| Formula | Space group | System | observed | Method | Result |
|---|---|---|---|---|---|
| PbGe$_5$C$_2$ | P3m1 | - | - | GFN1-xTB (tight binding) | volume per atom 18.9 Å³/atom |
| westerveldite (FeAs) | - | +2.4% biaxial strain in the (010) plane | unstrained FeAs (Pnma): band gap = 0 eV (metallic, no gap) | PBE | calculated E$_g$ 0.00 eV |
| InAl2As3 | P3m1 | - | - | HSE06 | calculated smallest valence-to-conduction band gap at the same k-point 1.344 eV |
| WMoN$_2$ | P$\bar{3}$m1 | +1.5% uniaxial strain along [1-100] | - | PBEsol | mean transverse strain ε$_{trans}$ -0.371 % |